Calculated properties

Formula & Symmetry & Case & Theory & Remark & Result & experiment \\
\hline
Zn8SeTe7 & Fmm2 & - & PBEsol+D3 & - & calculated minimum direct band gap 1.244 eV & - \\
NbCo4Ga3 & I4/mmm & - & rSCAN & - & electronic density of states near the Fermi level (within about 0.2 eV) 0.296 states/eV per atom; electron spin polarization in an energy window around EF 19.01 %; maximum site-projected spin moment 0.813 μB & - \\
Ta4ZnSnC2 & P-6m2 & - & GGA-PBEsol & - & ΔHf -0.41 eV/atom & - \\
AuNi2VS4 & P-42m & - & HSE & doubtful: it includes the strain energy of another functional's geometry & ΔHf -0.66 eV/atom & - \\
Ti4Si2CN & P-3m1 & - & GGA-PBEsol & - & elastic tensor component C33 351.4 GPa; elastic tensor component C44 161.9 GPa; Voigt-Reuss-Hill Poisson ratio ν_VRH 0.227; polycrystalline longitudinal sound velocity 8.736 km/s; aggregate shear-wave velocity VS 5.195 km/s; ΘD (elastic) 741.8 K & - \\
VSn & P213 & - & r²SCAN & - & bulk elastic modulus 132 GPa & - \\
C10H6F6N2O2 & P-1 & - & SevenNet-0+D3(BJ) (machine-learned potential) & - & volume 10.1 Å³/atom & volume 10.64 Å³/atom (294 K, diffraction) \\
Zr2N2Te & P-3m1 & +1.5% axial strain along [11-20] at fixed cross-section & r²SCAN & - & electronic density of states near the Fermi level (within about 0.2 eV) 0.109 states/eV per atom; strain energy per atom 2.606 meV atom⁻¹; axial stress under uniaxial loading (tensile positive) 3.452 GPa & - \\
ScTi2As & Cmcm & - & r2SCAN+D3(BJ) & - & volume 17.7 Å³/atom & - \\
Sc6FeSe2 & P-62m & - & HSE & - & calculated Eg 0.00 eV & - \\
BaReF6 & R-3m & - & TM & - & ΔHf -2.85 eV/atom & - \\
β-CuCNS & R3m & - & PET-OMat-S (machine-learned potential) & - & volume 17.5 Å³/atom & CuCNS (Pbca): volume 16.53 Å³/atom (diffraction) \\